Task: estimate the PBEsol result for the (11-20) surface of InGaAsSb [P3m1] (4.3 Å film).
Answer: conduction band minimum below the vacuum level 3.69 eV

Q: What does PBE give for the (100) surface of δ-zinc(II) chloride (9.6 Å film)?
A: The conduction band minimum below the vacuum level is 3.86 eV.

Q: What does LDA give for the (11-20) surface of trigonal ordered Cd0.25Zn0.75O [P3m1, No. 156] (6.7 Å film)?
A: The conduction band minimum below the vacuum level is 5.29 eV.

Task: estimate the LDA result for a sheet of BiSbTe3 [P2/m] (3 layers).
Answer: conduction band minimum below the vacuum level 4.46 eV

Q: What does r2SCAN+D3(BJ) give for a two-dimensional structure of beta-indium(II) selenide (2 layers)?
A: The conduction band minimum below the vacuum level is 4.50 eV.
When InSe (layered, R3m) is measured, the electron affinity is 4.45 eV (few layers).

Q: What does HSE06 give for a two-dimensional structure of monoclinic PbSnS2 [P2_1/m, No. 11] (2 layers)?
A: The conduction band minimum below the vacuum level is 2.51 eV.

Q: What does PBE0@PBE give for the (010) surface of orthorhombic CaZnF4 [Cmmm, No. 65] (7.1 Å film)?
A: The conduction band minimum below the vacuum level is 2.40 eV.

Task: estimate the PBE result for the (110) surface of TiSnS4 [Imma] (7.6 Å film).
Answer: conduction band minimum below the vacuum level 5.58 eV

Q: What does HSEsol give for a two-dimensional structure of Bi2Te2S?
A: The conduction band minimum below the vacuum level is 4.60 eV.

Task: estimate the r2SCAN result for the (110) surface of tetragonal ordered CdS0.5Se0.5 [P4/mmm, No. 123] (8.3 Å film).
Answer: conduction band minimum below the vacuum level 5.17 eV

Task: estimate the HSEsol result for a two-dimensional structure of orthorhombic chromium(III) oxide chloride (CrOCl) [Pmmn, No. 59] (2 layers).
Answer: conduction band minimum below the vacuum level 4.33 eV

Q: What does HSE06@PBE give for the (110) surface of cubic boron nitride (BN) [F-43m, No. 216] (5.1 Å film)?
A: The conduction band minimum below the vacuum level is 3.35 eV.
Experiment gives BN (cubic, F-43m) an electron affinity of -0.3 eV.

Q: What does rev-vdW-DF2 give for a two-dimensional structure of rhombohedral SnBiSbTe4 [R3m, No. 160] (2 layers) (remark: doubtful)?
A: The conduction band minimum below the vacuum level is 4.63 eV.

Task: estimate the LDA result for the (11-20) surface of rhombohedral ordered Si0.5Ge0.5 [R-3m, No. 166] (7.9 Å film, hydrogen-capped).
Answer: conduction band minimum below the vacuum level 3.60 eV

Task: estimate the HSEsol result for a thin film exposing the (100) face of ordered Hf0.5Ti0.5O2 (about 12 Å thick (on the ordered crystal's own axes), with Te for the outermost O).
Answer: conduction band minimum below the vacuum level 4.20 eV

Q: What does PBE give for the (110) surface of thortveitite (scandium pyrosilicate) (15.4 Å film)?
A: The conduction band minimum below the vacuum level is 3.20 eV.